First-principles data

With AM05, we obtain for MnNiSe2O8 [P-3m1, no. 164] (remark: not the ground state) a largest local spin magnetic moment μ_spin of 4.277 μB.

Calculations on the (11-20) surface of CsCrTe2 [R-3m] (4.1 Å film) with PBEsol+SOC yield a largest local spin magnetic moment μ_spin of 3.164 μB and a largest magnitude of the atomic orbital moment μL of 0.051 μB.

With DFT-LDA, we obtain for Zn17BS18 [R3m, no. 160] (remark: doubtful) a largest local spin magnetic moment μ_spin of 0.001 μB.

Calculations on CoCu3Al(110) surface [I4mm, no. 107] (slab thickness = 5.6 Å) with HSE (remark: doubtful: the result may owe much to the strain of another method's geometry) yield a largest local spin magnetic moment μ_spin of 2.284 μB.

Calculations on Ag2Cr2SiS6 [C2/m, no. 12] with GGA-PBEsol (remark: not the ground state) yield a largest local spin magnetic moment μ_spin of 2.688 μB.

Calculations on Zn replacing Al in Y3AlC [Pm-3m, no. 221] (sublattice concentration 1/8) with r²SCAN0 yield a largest local spin magnetic moment μ_spin of 0.160 μB.

Calculations on the (001) surface of CsMoO3 [P21/m] (14.2 Å film) with TASK yield a largest local spin magnetic moment μ_spin of 0.995 μB.

With GGA-PBEsol, we obtain for a neutral Al vacancy (site 2 of 2) in Al2SnWO8 [Cm, no. 8] (supercell size: 36 atoms) a largest local spin magnetic moment μ_spin of 0.374 μB.

With LDA+U, we obtain for dolerophanite (Cu2SO5) a largest local spin magnetic moment μ_spin of 0.000 μB. As measured, it has an ordered moment of 0.86 μB (monoclinic dolerophanite, for Cu, 1.5 K, neutron powder diffraction).

Calculations on a two-dimensional (2D) nanosheet of CuB2C8N8 [C2/m, no. 12] (2 layers thick) with r²SCAN+D3(BJ)-ATM yield a largest local spin magnetic moment μ_spin of 0.752 μB.

Calculations on a (001) thin film of VSiO3 (~10 Å thick, indexed on the ordered crystal's axes) with GGA-PBEsol (remark: not the ground state) yield a largest local spin magnetic moment μ_spin of 2.064 μB.

With mBEEF, we obtain for AmO2 [Fm-3m] a largest local spin magnetic moment μ_spin of 5.381 μB.

Calculations on the (101) surface of MnAu4Ag [P4/mmm] (9.4 Å film) with r²SCAN (remark: not the ground state) yield a largest local spin magnetic moment μ_spin of 4.355 μB.

With sX-LDA, we obtain for LiCr2IO6 [R3, no. 146] a largest local spin magnetic moment μ_spin of 3.081 μB.

With DFT-LDA, we obtain for a substitutional Ni dopant in 2H-Ge (sublattice concentration 1/48) a largest local spin magnetic moment μ_spin of 0.012 μB.

With r²SCAN+rVV10, we obtain for NiAsO4 [I41md, no. 109] a largest local spin magnetic moment μ_spin of 0.996 μB.

With rVV10, we obtain for In replacing Ge in GeS2 [P42/nmc, no. 137] (sublattice concentration 1/18) a largest local spin magnetic moment μ_spin of 0.054 μB.

Calculations on SrCrF6(11-20) surface [R-3m, no. 166] (slab thickness = 10.7 Å) with r²SCAN yield a largest local spin magnetic moment μ_spin of 2.008 μB.

With GGA-PBEsol, we obtain for Cs2InCrI6 [Fm-3m, no. 225] (remark: not the ground state) a largest local spin magnetic moment μ_spin of 3.075 μB.

Calculations on Al replacing Ge (site 2 of 2) in Co2Ge3O8 [C2/m, no. 12] (sublattice concentration 1/6) with r²SCAN (remark: doubtful: the run may have ended in a false, metastable or unconverged electronic or spin state) yield a largest local spin magnetic moment μ_spin of 2.699 μB.

With HSE06+D3(BJ), we obtain for Ti3MoS4Se2Te2 [Cm, no. 8] a largest local spin magnetic moment μ_spin of 1.130 μB.

Calculations on Ca3Mn2O7 [Cmc21] with TASK (remark: not the ground state) yield a largest local spin magnetic moment μ_spin of 3.018 μB.

With EV93, we obtain for Mn replacing Mg in trirutile-type MgTa2O6 (sublattice concentration 1/4) (remark: doubtful: differences from other cells or methods may come from unequal k-meshes, smearings or other settings) a largest local spin magnetic moment μ_spin of 4.452 μB.

Calculations on NaCr5Se8 [C2/m] with BLYP yield a largest local spin magnetic moment μ_spin of 2.857 μB.

With GGA-PBEsol, we obtain for Cs2Mn3Te4 [Ibam] (remark: not the ground state; doubtful: it relaxed to a cell whose proportions differ from the given one's by over 8%) a largest local spin magnetic moment μ_spin of 4.387 μB.

With r²SCAN, we obtain for Cs2RhF4Cl2(100) surface [I4/mmm, no. 139] (slab thickness = 3.5 Å) a largest local spin magnetic moment μ_spin of 0.670 μB.

With HSE, we obtain for the (11-20) surface of KRhF6 [R-3m] (7.5 Å film) a largest local spin magnetic moment μ_spin of 1.370 μB.

Calculations on ilmenite NiTiO3 with optPBE-vdW (remark: not the ground state) yield a largest local spin magnetic moment μ_spin of 1.518 μB. Experiment gives NiTiO3 (R-3) an ordered moment of 2.3 μB (for Ni, neutron diffraction).

Calculations on MnFe3PdNi [Pm, no. 6] with GGA-PBEsol (remark: doubtful: a reported test of magnetic order or of stability may not show what is said of it) yield a largest local spin magnetic moment μ_spin of 2.483 μB.

With r²SCAN, we obtain for BaCuCoF6 [C2, no. 5] a largest local spin magnetic moment μ_spin of 2.835 μB.

With r²SCAN, we obtain for Li2EuGeS4(100) surface [I-42m, no. 121] (slab thickness = 6.5 Å) a largest local spin magnetic moment μ_spin of 6.906 μB.

With r²SCAN, we obtain for the (10-11) surface of NiSnO3 [R-3] (8.6 Å film) a largest local spin magnetic moment μ_spin of 1.673 μB.